We ran SevenNet-l3i5 (machine-learned potential) on InAlO3 [Cm] and found that its volume is 12 Å³ per atom. We ran DFT (PBE) on the (10-10) surface of L11 PtCu [R-3m] (5.5 Å film) and found that its work function is 5.1 eV. When a nanosheet of Sb4Se3S3 is calculated with PET-OMAD-S (machine-learned potential), the formation energy is -0.2 eV per atom. We ran DFT (PBEsol) on InGa4Al3As8 [Pm] and found that its mean distance from As to its 4 nearest neighbours is 2.477 Å. When Y3Sc2InN6 [P3m1] is calculated with DFT (PBEsol) (remark: doubtful: it includes the strain energy of another functional's geometry), the formation energy is -1.8 eV per atom. We ran DFT-LDA on the (100) surface of α-zirconium monosilicide (13.9 Å slab) (remark: doubtful: it includes the strain energy of another functional's geometry) and found that its surface energy is 2.7 J/m². When the neutral Sn vacancy (site 6 of 7) in Sn7Si [P3m1] (supercell of 32 atoms, under silicon-rich conditions) is calculated with rSCAN (remark: doubtful), the formation energy is 1.9 eV. When MoSiC2 [P63mc] is calculated with DFT-LDA, the lattice constant a is 3.070 Å and the lattice constant c is 11.02 Å. We ran DFT (PBE) on the (10-11) surface of tellurium-I (5.3 Å slab) and found that its surface energy is 0.4 J/m². We ran r2SCAN meta-GGA on N substituting for C (next to 3 Si and 1 Sn) in GeSi3C3Sn [P3m1] (with 8.33% nitrogen) and found that its density of states within about 0.4 eV of the Fermi level is 0.136 states/eV per atom. We ran DFT (PBEsol) on Cl substituting for S (site 2 of 3) in WMoS3Se [P3m1] (with 8.33% chlorine) and found that its calculated widest gap near the Fermi level is 0.429 eV and its calculated gap between filled and empty levels is 0.000 eV. We ran PBE+D3(BJ) on SnPtS4 [P2/m] and found that its bulk modulus is 45 GPa. When the (100) surface of Ta4NbC5 [C2/m] (9.1 Å film) is calculated with DFT (PBE), the surface energy is 3.3 J/m². When the (100) surface of LaSi2TaO8 [I-4m2] (3.4 Å film) is calculated with PBE0@PBE, the ionization potential is 8.3 eV. We ran DFT (PBE) on Pb2TiSnO6 [R3m] and found that its formation energy is -1.8 eV per atom. We ran HSE06@PBE on a sheet of 3R-WS2 [R3m] (4 layers) (remark: doubtful) and found that its ionization potential is 5.1 eV. As measured, WS2 (R3m) has an ionisation energy of 5.74 eV (film, 1 layer). We ran DFT-LDA on the (10-10) surface of dhcp aluminum [P63/mmc] (7.4 Å slab) and found that its surface energy is 1.1 J/m². Measurements on Al (fcc, Fm-3m) find a mean surface energy of 1.1 J/m². We ran r2SCAN meta-GGA on Te substituting for S in NbPbS2 [P63/mmc] (1 out of 16) and found that its density of states within about 0.4 eV of the Fermi level is 0.324 states/eV per atom. When the (010) surface of Ga5As4Sb [Cm] (4.1 Å slab) is calculated with HSE06@PBE, the electron affinity is 3.4 eV. We ran PBE+D3(BJ) on Sb2S2Te [C2/m] and found that its volume is 26 Å³ per atom. When TaNbW2 [P2/m] is calculated with DFT (PBEsol) (remark: doubtful: it includes the strain energy of another functional's geometry), the formation energy is -0.1 eV per atom. When the (100) surface of α-tungsten diphosphide (7.4 Å slab) is calculated with DFT (PBE), the surface energy is 1.5 J/m². When a nanosheet of Zn2PBr [R3m] (1-layer slab) is calculated with PBE+D3(BJ), the hole mass (harmonic mean over directions) is 0.178 m_e. We ran DFT (PBEsol) on a (010) slab of iron diantimonide (around 13 angstroms thick, outermost antimony swapped out for phosphorus) and found that its mean distance to the nearest neighbour is 2.385 Å, its height between the outermost atoms is 10.41 Å and its distance from a replaced site to the nearest atom of the rest of the film is 2.135 Å.